Calculations on In4GaBi5 (I-4m2, no. 119) with DFT-LDA yield a volume per atom of 35.4 Å³/atom.
With GGA-PBEsol, we obtain for magnesium phosphide (P-3m1, no. 164) an elastic stiffness constant C13 of 32.81 GPa, an elastic stiffness constant C33 of 103.2 GPa, an elastic stiffness constant C44 of 32.99 GPa, a Poisson's ratio νH in the Hill approximation of 0.296, a vL (polycrystal) of 6.672 km/s and an aggregate shear-wave velocity VS of 3.590 km/s.
Calculations on ZnHgTe2 (R3m, no. 160) (biaxially strained by -1% in the (0001) plane) with GGA-PBE yield a volume per atom of 32.4 Å³/atom.
With GGA-PBEsol, we obtain for MgLaScO4 (I4mm, no. 107) (pressurized to 2 GPa) a computed energy band gap of 2.72 eV.
Calculations on RuPt (R-3m, no. 166) with GGA-PBEsol yield a density of electronic states g(E) within roughly 0.2 eV on either side of the Fermi level of 1.392 states/eV per atom and a mean Fermi speed of 4.395 10⁵ m/s.
Calculations on AsTaO4 (Cmmm) with MACE-MPA-0 (machine-learned potential) yield a volume per atom of 12.5 Å³/atom.
Calculations on W3MoSe5Te3 (Pm) (+1.8% shear strain between [010] and [001]) with DFT-LDA yield a computed direct band gap of 0.775 eV.
With PBE+D3, we obtain for Ga2NSb (P3m1, no. 156) a volume per atom of 19.3 Å³/atom.
With GGA-PBE, we obtain for HfZrSiGeO8 (I-4, no. 82) a cell length a of 4.837 Å, a cell length c of 10.63 Å, a ρ of 6.654 g/cm3, a mean distance to the closest neighbouring atom of 1.800 Å, a distance from germanium to the closest atom in its first coordination shell of 1.786 Å and a distance from Ge to its farthest first-shell neighbor of 1.786 Å.
Calculations on InGaAsSb (P3m1, no. 156) (biaxially strained by -1.2% in the (0001) plane) with GGA-PBE yield a volume per atom of 29.5 Å³/atom.
In the lab, Al0.2Ga0.8As (alloy, F-43m) shows a band gap of 1.7 eV (film, host layers of quantum well solar cell). With r2SCAN+rVV10, we obtain for Ga4AlAs5 (R3m, no. 160) a computed direct band gap of 0.792 eV.
When SiC (F-43m) is measured, the highest zone-centre phonon is 797.5 cm⁻¹ (3C (zinc blende), 292 K, FTIR reflectance). With MACE-MPA-0 (machine-learned potential), we obtain for 3C-silicon carbide (remark: without LO-TO splitting) a maximum zone-center phonon frequency (no LO-TO splitting) of 745 cm^-1.
With r2SCAN+rVV10, we obtain for SnCO4 (Cc, no. 9) (remark: doubtful: it includes the strain energy of another functional's geometry) a ΔHf of -1.35 eV/atom.
With PET-OMAD-S (machine-learned potential), we obtain for AgCu5Sn2 (Pmm2, no. 25) (biaxially strained by +1.6% in the (001) plane) an E_strained − E_unstrained of 2.777 meV atom⁻¹ and an average in-plane stress (σxx + σyy)/2 (tensile > 0) of 1.960 GPa.
Calculations on L12 LuAl3 (Pm-3m, no. 221) (biaxially strained by -1% in the (001) plane) with GGA-PBEsol yield a ρ of 5.968 g/cm3, a mean distance to the closest neighbouring atom of 2.915 Å, a distance from lutetium to the closest atom in its first coordination shell of 2.915 Å, a distance from Lu to its farthest first-shell neighbor of 2.939 Å and a strain along the (001) plane normal of 0.590 %.
With PBE0@PBE, we obtain for Mg2ZnO3 (I4/mmm) (+1.6% uniaxial strain along [100]) a computed energy band gap of 5.02 eV.
Calculations on TaNbC2 (Fd-3m) with GGA-PBE yield a volume per atom of 11.2 Å³/atom.
With HSE03, we obtain for ZrSiC2 (P3m1) a computed energy band gap of 1.08 eV.
Calculations on Ga2AlAs3 (Imm2, no. 44) with r²SCAN yield a volume per atom of 22.9 Å³/atom.
With GGA-PBEsol, we obtain for filled skutterudite YOs4P12 a volume per atom of 15.3 Å³/atom.
Calculations on HfPtNi2Si4 (Pm) with revTPSS (remark: doubtful: it includes the strain energy of another functional's geometry) yield a ΔHf of -0.55 eV/atom.
With r²SCAN, we obtain for CuInSn (I4mm) (at 3 GPa) (remark: doubtful) a density of electronic states g(E) within roughly 0.2 eV on either side of the Fermi level of 0.442 states/eV per atom and a mean Fermi speed of 9.934 10⁵ m/s.
Calculations on B2 ScCu (Pm-3m, no. 221) with PET-OMAD-S (machine-learned potential) yield a bulk modulus B0 of 90 GPa.
When unstrained AgTaO3 (R3c) is measured, the volume is 12.10 Å³/atom (diffraction). With GGA-PBEsol, we obtain for cubic perovskite silver tantalate (biaxially strained by +1.5% in the (001) plane) a volume per atom of 12.7 Å³/atom.
Measurements on unstrained InGaP2 (alloy, F-43m) find a band gap of 1.9 eV (295 K). Calculations on InGaP2 (P3m1) (-0.8% biaxial strain in the (0001) plane) with HSE06@PBE yield a computed direct band gap of 1.248 eV.
Calculations on Co3AgCuIn (P-6m2, no. 187) (pressurized to 2.5 GPa) with GGA-PBEsol yield a volume per atom of 13.1 Å³/atom.
With r²SCAN, we obtain for Ag3In3SnSb (Pm, no. 6) (+2.4% biaxial (010) strain at constant perpendicular cell length) a mean distance to the closest neighbouring atom of 2.875 Å, a distance from antimony to the closest atom in its first coordination shell of 2.889 Å and a distance from Sb to its farthest first-shell neighbor of 3.034 Å.
Calculations on a sheet of SnSe2 (+2% biaxial strain in its plane) with PBEsol+D3(BJ) yield an EA of 5.46 eV.
Calculations on Zn2AsI (R3m) (-1% biaxial strain in the (0001) plane) with WC yield an E_strained − E_unstrained of 2.114 meV atom⁻¹ and an average in-plane stress (σxx + σyy)/2 (tensile > 0) of -1.276 GPa.
Calculations on a sheet of In2GaSe3 (+0.5% uniaxial strain along a shortest lattice vector) with WC yield an ionization potential (IP) of 5.64 eV.
Calculations on Al4P3As (I-42m) with GFN1-xTB (tight binding) yield a volume per atom of 21.4 Å³/atom.
Calculations on BaPbTi2O6 (P4/mmm, no. 123) with DFT-LDA (remark: doubtful) yield a CBM effective mass of 0.61 m_e.